Computed values

We ran r2SCAN on the (20-21) surface of BaSi4O9 (P321) and found that its surface energy is 1.33 J/m2.
Measurements on SrAl2O4 (P21) find a band gap of 6.5 eV. When SrAl2O4 (P21/m) is calculated with HSE06, the theoretical band gap is 6.38 eV.
When Li₃Pd₄Sb (Im3̄m) (start: HSE06) is calculated with G0W0 from HSE06 with spin-orbit coupling, the margin of the class by G0W0 is 0.07 eV.
We ran Boltzmann equation in r2SCAN on CdMn4Se8 (F-43m) (temperature: 300) and found that its mean width of the phonons, as a share of their frequency, in r2SCAN at 300 K is 1.7 %.
We ran r2SCAN+rVV10 on a (001)-oriented surface of PbY₂Te₄ (P2/m) (remark: may be polar) and found that its surface energy is 0.69 J/m2.
We ran r2SCAN on a (123)-oriented surface of Sc₆Pd₅ (Immm) and found that its surface energy is 1.28 J/m2.
We ran r2SCAN on a (100)-oriented surface of Ba(O₂)₂ (C2/c) and found that its surface energy is 0.25 J/m2.
When a (011̄1)-oriented surface of Fe₂Co₃Ge (P3̄m1) is calculated with r2SCAN, the work function is 3.99 eV.
We ran r2SCAN on a (104)-oriented surface of MnFe₅ (Amm2) and found that its surface energy is 2.28 J/m2.
We ran r2SCAN on Cd₃BeSe₄ (I4̄2m) and found that its hydrostatic piezoelectric coefficient is 0.0 pC/N, its largest piezoelectric shear coefficient is 5.28 pC/N and its largest coupling of a shear thickness vibration is 0.9 %.
We ran r2SCAN, from the optical spectrum on A15 Nb₃Ga and found that its plasma energy of the free electrons is 4.57 eV.
When Sr2Ru3O8 (C2/m) is calculated with r2SCAN, the energy of formation is -1.81 eV/atom.
When ordered ZnTe₀.₅S₀.₅ (Cm) is calculated with HSEsol, the electronic permittivity is 6.48, the lowest optical vibration at Γ is 49 cm⁻¹ and the highest vibration at Γ, with the longitudinal shift is 332 cm⁻¹.
We ran an independent-particle absorption spectrum (r2SCAN+rVV10, shifted to HSE06's gap) on KGa₃ (I4̄m2) and found that its theoretical height of the onset of absorption above the band gap is 0.11 eV, its birefringence at 589 nm is 1.904 and its refractive index at 589 nm is 5.09.
We ran HSE06 on Cu₂CdSiSe₂S₂ (C2) and found that its theoretical least direct gap is 1.88 eV and its theoretical band gap with spin-orbit coupling is 1.85 eV.
We ran r2SCAN on the (110) surface of MnCu (P4/mmm) and found that its surface energy is 1.52 J/m2.